## Ce-Zn-In compound CeZnIn in No. 194, (11-20) plane strained biaxially by +2.25%
DFT (PBEsol) results
average volume per atom: 23.2 A^3/atom

## MnNbO3 (manganese niobium oxide) in No. 148
PET-OMat-S (machine-learned potential) results
average volume per atom: 12.1 A^3/atom

## In3BP4 in R3m
GFN1-xTB (tight binding) results
average volume per atom: 23.1 A^3/atom

## Nb-Co-Ni compound Nb4Co3Ni in No. 38
r2SCAN meta-GGA results
average volume per atom: 14.1 A^3/atom

## C3H3BrN2O3 in No. 11, pressurized to 2 GPa
r²SCAN+D3(BJ) results
average volume per atom: 10.4 A^3/atom

## Mn4CoNi3 in Fmm2
r2SCAN meta-GGA results
average volume per atom: 12.0 A^3/atom

## V3MoC4 (vanadium molybdenum carbide) in No. 74
GFN1-xTB (tight binding) results
average volume per atom: 9.0 A^3/atom

## Sc-Co-Sn compound ScCo2Sn in No. 123, ordering with P4/mmm symmetry, 67% of pairs unlike
MACE-MPA-0 (machine-learned potential) results
average volume per atom: 14.9 A^3/atom
experiment: ScCo2Sn (Fm-3m): volume = 14.81 Å³/atom (diffraction)